{"formula": "w-Al0.67Sc0.33N:(Ca,O) with Ca substituting 8.33% of cations and O substituting 8.33% of anions", "case": "stress-free, one quasi-random Al28Sc16Ca4N44O4 cell", "xc": "HSE", "remark": "not checked against measurements", "lattice constant a [Å]": 3.316, "lattice constant c [Å]": 5.029}
{"formula": "Al0.67Sc0.33N, layered hexagonal, buckling suppressed by constraint, La dopant on 4.17% of cation sites", "case": "stress-free, one quasi-random Al30Sc16La2N48 cell", "xc": "GGA-PBEsol", "remark": "not checked against measurements", "lattice constant a [Å]": 3.470, "lattice constant c [Å]": 4.356}
{"formula": "In-alloyed AlN in the layered hexagonal phase (layers held flat, 16.7% In on cation sites, ordered in full columns along c)", "case": "stress-free, Al40In8N48 cell", "xc": "r²SCAN", "remark": "not checked against measurements", "lattice constant a [Å]": 3.356, "lattice constant c [Å]": 4.348}
{"formula": "rock-salt Al0.75Sc0.25N with 12.5% of the cations replaced by Be and 4.17% of the N atoms removed for charge neutrality", "case": "stress-free, one quasi-random Al30Sc12Be6N46 cell", "xc": "r²SCAN+rVV10", "remark": "not checked against measurements", "lattice constant a [Å]": 4.182}
{"formula": "AlN, layered hexagonal, buckling suppressed by constraint, Sc dopant on 50% of cation sites", "case": "clamped to the wurtzite phase's (0001) plane at -3% biaxial strain, one quasi-random Al24Sc24N48 cell", "xc": "r²SCAN", "remark": "not checked against measurements", "lattice constant a [Å]": 3.275, "lattice constant c [Å]": 4.608}
{"formula": "perovskite polymorph of KNbO3", "case": "(001) film at +1% biaxial strain, space group Amm2, pseudocubic axes a ≤ b", "xc": "GGA-PBEsol", "remark": "not checked against measurements", "lattice constant a [Å]": 4.045, "lattice constant b [Å]": 4.045, "lattice constant c [Å]": 3.953, "volume per formula unit [Å³]": 64.68, "mean bond angle at the anions that join octahedra [degrees]": 171.4}
{"formula": "polar o-ZrO2 with 3.12% of the cations replaced by Sr and 1.56% of the O sites left vacant as compensation", "case": "(001) film at -3% biaxial strain, one quasi-random Zr31SrO63 cell", "xc": "r²SCAN+rVV10", "remark": "not checked against measurements", "lattice constant a [Å]": 5.123, "lattice constant b [Å]": 4.914, "lattice constant c [Å]": 5.214}
{"formula": "Ruddlesden-Popper phase Ba4Hf3O10", "case": "stress-free, space group I4/mmm, the ideal Ruddlesden-Popper cell's axes a ≤ b", "xc": "r²SCAN+rVV10", "lattice constant a [Å]": 4.162, "lattice constant b [Å]": 4.162, "lattice constant c [Å]": 30.063, "volume per formula unit [Å³]": 260.41}
{"formula": "perovskite CaTiO3 with 2 Al for Ti and 1 O vacancy in 8 formula units", "case": "lowest arrangement found, stress-free, space group P1, pseudocubic axes a ≤ b ≤ c", "xc": "LDA", "remark": "not checked against measurements", "lattice constant a [Å]": 3.727, "lattice constant b [Å]": 3.741, "lattice constant c [Å]": 3.769, "volume per formula unit [Å³]": 52.55, "mean bond angle at the anions that join octahedra [degrees]": 154.5, "largest deviation of a cell angle from 90° [degrees]": 0.8}
{"formula": "Pca2₁ Hf0.5Zr0.5O2 with 6.25% Sn on the cation sites", "case": "(001) film at +2% biaxial strain, one quasi-random Hf15Zr15Sn2O64 cell", "xc": "GGA-PBEsol", "remark": "not checked against measurements", "lattice constant a [Å]": 5.353, "lattice constant b [Å]": 5.133, "lattice constant c [Å]": 5.007}
{"formula": "zinc blende AlN with Zn on 4.17% of the cation sites and Ti on 4.17% of the cation sites", "case": "stress-free, one quasi-random Al44Zn2Ti2N48 cell", "xc": "r²SCAN", "remark": "not checked against measurements", "lattice constant a [Å]": 4.389}
{"formula": "polar orthorhombic (Pca21) ZrO2 with Si on 3.12% of the cation sites", "case": "stress-free, one quasi-random Zr31SiO64 cell", "xc": "LDA", "remark": "not checked against measurements", "lattice constant a [Å]": 5.220, "lattice constant b [Å]": 5.001, "lattice constant c [Å]": 5.019}
{"formula": "layered hexagonal AlN (layers constrained to be planar) co-doped with 4.17% Hf on the cation sublattice and 4.17% C on the anion sublattice", "case": "stress-free, one quasi-random Al46Hf2C2N46 cell", "xc": "LDA", "remark": "not checked against measurements", "lattice constant a [Å]": 3.298, "lattice constant c [Å]": 4.152}
{"formula": "wurtzite GaN with 4.17% Ca and 4.17% Hf on the cation sublattice", "case": "stress-free, one quasi-random Ga44Ca2Hf2N48 cell", "xc": "LDA", "remark": "not checked against measurements", "lattice constant a [Å]": 3.193, "lattice constant c [Å]": 5.167}
{"formula": "perovskite polymorph of PbTiO3", "case": "(001) film at +3% biaxial strain, space group Amm2, pseudocubic axes a ≤ b", "xc": "LDA", "remark": "not checked against measurements; functionals give different space groups", "lattice constant a [Å]": 4.041, "lattice constant b [Å]": 4.041, "lattice constant c [Å]": 3.787, "volume per formula unit [Å³]": 61.83, "mean bond angle at the anions that join octahedra [degrees]": 165.2}
{"formula": "polar o-Hf0.5Zr0.5O2 with 12.5% of the cations replaced by La and 3.12% of the O sites left vacant as compensation", "case": "(111) film at 0% biaxial strain, one quasi-random Hf14Zr14La4O62 cell", "xc": "GGA-PBEsol", "remark": "not checked against measurements", "lattice constant a [Å]": 5.265, "lattice constant b [Å]": 5.121, "lattice constant c [Å]": 5.161}
{"formula": "ZrO2, polar orthorhombic Pca21 structure, O sublattice 3.12% vacant with no charge compensation", "case": "(001) film at 0% biaxial strain, Zr32O62 cell", "xc": "LDA", "remark": "not checked against measurements", "lattice constant a [Å]": 5.212, "lattice constant b [Å]": 5.017, "lattice constant c [Å]": 5.008}
{"formula": "Pd4La3", "sg": "R-3", "xc": "r²SCAN", "lattice constant a (hexagonal axes) [Å]": 14.013, "lattice constant c (hexagonal axes) [Å]": 5.807}
{"formula": "polar orthorhombic (Pca21) Hf0.5Zr0.5O2 with Sc on 12.5% of the cation sites and Ta on 12.5% of the cation sites", "case": "stress-free, one quasi-random Hf12Zr12Sc4Ta4O64 cell", "xc": "r²SCAN", "remark": "not checked against measurements", "lattice constant a [Å]": 5.248, "lattice constant b [Å]": 5.021, "lattice constant c [Å]": 5.057}
{"formula": "perovskite polymorph of LaScO3", "case": "(001) film at 0% biaxial strain, space group Pnma, pseudocubic axes a ≤ b", "xc": "LDA", "remark": "not checked against measurements", "lattice constant a [Å]": 3.993, "lattice constant b [Å]": 3.993, "lattice constant c [Å]": 3.997, "volume per formula unit [Å³]": 63.71, "mean bond angle at the anions that join octahedra [degrees]": 148.4, "largest deviation of a cell angle from 90° [degrees]": 1.2}
{"formula": "Heusler Cu2HfAl", "sg": "Fm-3m", "xc": "GGA-PBEsol", "lattice constant a [Å]": 6.1376, "measured": "a = 6.172 Å"}
{"formula": "YNiAl3", "sg": "Pnma", "case": "axes b < a < c", "xc": "r²SCAN", "lattice constant a [Å]": 8.121, "lattice constant b [Å]": 4.029, "lattice constant c [Å]": 10.609, "measured": "a = 8.153 Å (polycrystal, X-ray powder diffraction, on the paper's own axes)"}
{"formula": "wurtzite GaN with In on 8.33% of the cation sites", "case": "stress-free, one quasi-random Ga44In4N48 cell", "xc": "r²SCAN+rVV10", "remark": "not checked against measurements", "lattice constant a [Å]": 3.207, "lattice constant c [Å]": 5.217}
{"formula": "Ruddlesden-Popper phase Ca3Zr2O7", "case": "stress-free, space group Cmc21, the ideal Ruddlesden-Popper cell's axes a ≤ b", "xc": "LDA", "remark": "this method missed its lab check", "lattice constant a [Å]": 3.987, "lattice constant b [Å]": 3.987, "lattice constant c [Å]": 19.472, "volume per formula unit [Å³]": 154.68}